1. rhombohedral InGaTe2(11-20) slab (R-3m), 4.3 Å thick: vdW-DF-cx ionization energy 5.34 eV
2. AlAs, (110)-cut slab, about 14 Å thick, with antimony in place of the outermost arsenic: r2SCAN meta-GGA ionization energy 4.99 eV
3. rhombohedral WS2, 2D slab, 2 layers thick: DFT-LDA (remark: doubtful) ionization energy 5.43 eV; vs observed: WS2 (R3m): ionisation energy = 5.74 eV (film, 1 layer)
4. BaCdSbF (P4/nmm), (100) surface, 9.3 Å film: GGA-PBE ionization energy 3.21 eV
5. cubic LaOF(1 1 0) slab (F-43m), 4.1 Å thick: DFT-LDA ionization energy 5.69 eV
6. trigonal Cd3SeTe2(11-20) slab (P3m1), 8.9 Å thick: PW91 ionization energy 5.36 eV
7. monoclinic In3GaTe4 (Pm), 2D slab, 2 layers thick: r2SCAN+D3(BJ) (remark: doubtful) ionization energy 5.32 eV
8. orthorhombic ZnSb(0 0 1) slab (Pbca), 8.1 Å thick: GGA-PBEsol ionization energy 4.63 eV
9. cubic Ag2O(1 1 1) slab (Pn-3m), 8.2 Å thick: GGA-PBEsol ionization energy 5.14 eV
10. tetragonal HfZrO4(1 0 0) slab (I-4m2), 8.0 Å thick: GGA-PBE ionization energy 6.88 eV
11. rhombohedral SnGeSe2(11-20) slab (R3m), 4.1 Å thick: optB88-vdW ionization energy 5.06 eV
12. rock-salt KCl (Fm-3m), (110) surface, 13.5 Å film: SCAN ionization energy 6.12 eV; vs observed: KCl (Fm-3m): ionisation energy = 8.72 eV (photoelectric threshold)